DFT results

According to LDA, C substituting for P (site 1 of 5) in InGa7P5As3 (Pm) (1 in 10) (remark: doubtful: it includes the strain energy of another functional's geometry) has an energy of substitution of 2.91 eV.
According to SCAN+rVV10, Mg2TaPt3 (P4/mmm) has a density of states within about 0.4 eV of the Fermi energy of 0.406 states/eV per atom.
According to SCAN+rVV10, Pt₂LaGe(100) (Cmcm) (10.2 Å thick film) (remark: doubtful: it includes the strain energy of another functional's geometry) has a surface energy of 1.39 J m-2.
At the r²SCAN level, a neutral N interstitial in La5Ag2Sb (I4/mcm) (32-atom cell) shows a maximum host-atom displacement of 0.166 Å.
According to GGA-PBEsol, Pd₃MgSr₂Ge₄ (C222) has a density of states within about 0.4 eV of the Fermi energy of 0.480 states/eV per atom.
At the r²SCAN level, Pd substituting for Pt (11-fold site) in HfPt5Al (P4/mmm) (1 in 20) shows a lattice parameter along the a axis of 3.996 Å, a lattice constant c of 7.069 Å, an average bond length at the dopant site (11 nearest neighbors) of 2.792 Å and a change in cell volume per atom of -0.058 %.
According to HSE, the V_Ga[0] defect (site 1 of 2) in Ga₂Zn₃Ge₃N₈ (P4̄) (cell size N_atoms = 32) (remark: doubtful: the run may have ended in a false, metastable or unconverged electronic or spin state) has a computed largest eigenvalue gap in the neighborhood of the Fermi level of 1.156 eV, a computed energy gap between occupied and unoccupied states of 0.000 eV, a total magnetization of the cell of 1.002 Bohr magnetons and a max. atomic spin moment ms of 0.175 Bohr magnetons.
According to GGA-PBEsol, the Cu_Au defect in Au₂YMg₂ (I4/mmm) (1 in every 10 substituted) has an energy of substitution of 1.24 eV.
At the LDA level, Cu₂AgNi (I4/mmm) shows a computed band-gap energy of 0.00 eV.
According to HSE, AgPt₂Sc (I4/mmm) has a density of states within about 0.4 eV of the Fermi energy of 0.274 states/eV per atom.
At the GGA-PBEsol level, the (110) surface of Ba2Pt3 (Cmce) (4.9 Å film) shows an electron affinity of 2.84 eV.
At the r²SCAN+D3(BJ) level, the Vac_Sb[0] defect in SbVO₄ (I4₁md) (cell size N_atoms = 24) shows a total magnetization of the cell of 3 Bohr magnetons and a max. atomic spin moment ms of 1.242 Bohr magnetons.
According to HSE12s, the (001) surface of Sc2ZrN3 (Immm) (14.3 Å film) (remark: doubtful: it includes the strain energy of another functional's geometry) has a surface energy of 2.86 J m-2.
Measurements on undoped Ca3SiO (Imma) find a band gap of 0.87 eV (powder, diffuse reflectance). At the HSE level, the In_Ca defect (11-fold site) in Ca₃SiO (Imma) (1 in every 18 substituted) (remark: doubtful: a hybrid seldom loses a moment, so this one has probably kept a false state from its start) shows a computed largest eigenvalue gap in the neighborhood of the Fermi level of 0.301 eV, a computed energy gap between occupied and unoccupied states of 0.000 eV, a total magnetization of the cell of 0.000 Bohr magnetons and a max. atomic spin moment ms of 0.000 Bohr magnetons.
At the sX-LDA level, CuAgS(100) (Pnma) (7.9 Å thick film) shows an electron affinity of 3.36 eV.
According to LDA, a neutral Hf vacancy (next to 2 B and 4 C) in Hf4BC3 (Pm-3m) (32-atom cell) has a density of states within about 0.4 eV of the Fermi energy of 0.318 states/eV per atom.
According to HSE, Ti substituting for Sc (site 3 of 4) in Y2Sc4O9 (Cm) (1 in 8) has a lattice parameter along the a axis of 13.45 Å, a b of 3.283 Å, a lattice constant c of 8.156 Å, an average bond length at the dopant site (6 nearest neighbors) of 2.100 Å and a change in cell volume per atom of -0.689 %.
At the GGA-PBEsol level, GaIr₂YCa (Imm2) (remark: without LO-TO splitting) shows a highest Γ-point phonon frequency of 233 cm^-1.
According to LDA, In substituting for Sn in Zr6IrSn2 (P-62m) (1 in 6) (remark: doubtful: it includes the strain energy of another functional's geometry) has an energy of substitution of 0.81 eV.
At the r²SCAN level, the V_Sb[0] defect in La₅Sb₃Br (P6₃/mcm) (pure-element reservoirs, 36-atom supercell) shows a ΔEf of 4.37 eV.
According to GGA-PBEsol, VTi(001) (P4/nmm) (19.3 Å thick film) has a computed band-gap energy of 0.00 eV.
According to HSEsol, NiTaSi(101̄1) (R3̄m) (13.2 Å thick film) has a computed band-gap energy of 0.00 eV.
At the BEEF-vdW level, MoBa₃O₆(010) (C2/m) (9.1 Å thick film) (remark: doubtful: the cells may differ in a second way, such as a distortion that only some of them made, so their differences needn't come from the stated change) shows a VBM depth below vacuum of 5.00 eV.
At the r²SCAN level, the B_Al defect in Al₂InSc₃N₆ (Pmmm) (1 in every 8 substituted) shows an energy of substitution of 2.76 eV.
At the vdW-DF3-opt2 level, SnCo₃Ta₂(101̄0) (P6₃/mmc) (12.9 Å thick film) shows a work function of 4.68 eV.
According to GGA-PBEsol, the (110) surface of PdCd (P4/mmm) (10.6 Å film) has a density of states within about 0.2 eV of the Fermi energy of 0.330 states/eV per atom.
According to r²SCAN-L, the H_O defect (next to 3 Nb) in zeta-Nb₂O₅ (1 in every 20 substituted) has a total magnetization of the cell of 1 Bohr magnetons and a max. atomic spin moment ms of 0.559 Bohr magnetons.
At the vdW-DF-cx level, Ta substituting for V in YV4Fe8 (I4/mmm) (1 in 8) (remark: doubtful) shows a density of states within about 0.4 eV of the Fermi energy of 1.175 states/eV per atom, a spin polarization near the Fermi level of -6.28 %, a total magnetization of the cell of 15.07 Bohr magnetons and a max. atomic spin moment ms of 1.267 Bohr magnetons.
According to r²SCAN+D3(BJ), a neutral O interstitial in Nb2W2S7Te (P3m1) (36-atom cell) has a density of states within about 0.4 eV of the Fermi energy of 0.361 states/eV per atom.
According to LDA, SrCu (R-3m) has a computed band-gap energy of 0.00 eV.
According to HISS, a 2D sheet of HfTeSe₄ has a VBM depth below vacuum of 6.17 eV.
According to HSE, the V_Nb[0] defect in Al₄NbZr (F4̄3m) (pure-element reservoirs, 24-atom supercell) (remark: doubtful: it includes the strain energy of another functional's geometry) has a ΔEf of 3.05 eV.